crystal  space group  case  theory  remark  result  measured
Mn2P2S3Se3  Cm, No. 8  -0.5% equibiaxial strain in (001)  LDA  -  net spin moment 0.00 Bohr magnetons per atom  -
PdNiZn2  Pmmm, No. 47  -  optB86b-vdW  -  average volume per atom 13.0 A^3/atom  -
In3GaAs4  Amm2, No. 38  under 6 GPa  GGA-PBE  -  average volume per atom 25.6 A^3/atom  -
BaCdAlSi2  P3m1  -  PBE+D3(BJ)  doubtful: it includes the strain energy of another functional's geometry  E_f -0.11 eV atom⁻¹  -
WMo3S6Se2  P3m1, No. 156  +1.5% equibiaxial strain in (0001)  LDA  -  calculated smallest direct gap 0.965 eV  -
CuAu-I ordered InGaAs2  -  -  HSE06  -  calculated smallest direct gap 0.761 eV  Ga0.5In0.5As (alloy, F-43m): band gap = 0.75 eV
Al2InGaO6  R3  -  LDA  -  electron effective mass m* 0.33 m₀  -
CaCO3  Pnma, No. 62  (010) plane strained biaxially by +2%, remaining dimensions unchanged  GGA-PBE  -  mean nearest-neighbor separation 1.521 angstrom; minimum distance from C to its nearest neighbors 1.296 angstrom; maximum first-shell bond length around carbon 1.305 angstrom  -
AgCoAl2  R3m, No. 160  -  EAM (force field)  -  modulus of rigidity (Hill average) 41.77 GPa; aggregate Young's modulus Y (VRH) 111.7 GPa; elastic constant C11 185.4 GPa; elastic constant C12 91.50 GPa; elastic constant C13 77.71 GPa; elastic constant C33 168.2 GPa  -
TaTiC2  P-6m2, No. 187  -  r²SCAN  -  average volume per atom 11.8 A^3/atom  -
TlVC2  R3m, No. 160  -  AM05  -  electron effective mass m* 0.21 m₀  -
2H-WS2  P63/mmc  -2.25% uniaxial strain along [11-20]  SevenNet-l3i5+D3(BJ) (machine-learned potential)  -  strain energy per atom 4.745 meV atom⁻¹; stress along the uniaxial loading direction (positive for tension) -3.913 GPa  -
NbPF  Cmmm, No. 65  -  GGA-PBEsol  -  maximum first-shell bond length around niobium 2.162 angstrom  -
Ta3W2Cr3N4  P4mm, No. 99  under 4 GPa  GGA-PBE  -  density of states N(E) averaged over approximately E_F ± 0.4 eV 0.376 states/eV per atom  -
Si2GeO6  C2, No. 5  -  PBE+U  -  average volume per atom 13.0 A^3/atom  -
TaNb2PO10  Pm, No. 6  -  optB86b-vdW  doubtful  electron effective mass m* 1.36 m₀  -
SrHfC4  C2/m, No. 12  -  PET-OMat-S (machine-learned potential)  -  lowest zone-center optical phonon frequency (negative if imaginary) 90.57 cm^-1  -
PdNiGeSi  Pmn2_1, No. 31  -  GGA-PBEsol  -  E_f -0.47 eV atom⁻¹  -
InSbSe2Te  R3m, No. 160  -  optB88-vdW  doubtful: the gap is so narrow that the bands may be inverted  electron effective mass m* 0.24 m₀  -
CdIn2Ge2  I41/amd  -  GGA-PBE  -  ρ_calc 6.333 g/cm^3; mean nearest-neighbor separation 2.897 angstrom; lattice parameter a 5.148 angstrom; c lattice constant 19.29 angstrom; Cd-site bond length averaged over the 8 nearest neighbours 3.039 angstrom  -
Ta2Ru3Co3  Pmmm, No. 47  -  GGA-PBE  -  lattice parameter a 3.763 angstrom; b 3.796 angstrom; c lattice constant 7.542 angstrom; ρ_calc 12.98 g/cm^3; mean nearest-neighbor separation 2.640 angstrom; minimum distance from Co to its nearest neighbors 2.626 angstrom  -
HfZrO4  P-4m2  +2% uniaxial strain along [001]  GW (G0W0@LDA)  -  calculated smallest direct gap 6.173 eV  -
KCuCl2  P4/mmm, No. 123  -  SevenNet-l3i5 (machine-learned potential)  -  E_f -0.91 eV atom⁻¹  -
HgO  P3221  +0.75% biaxial strain in the (0001) plane  PBE+D3(BJ)  -  average volume per atom 17.1 A^3/atom  unstrained HgO (Imm2): volume = 16.13 Å³/atom (diffraction)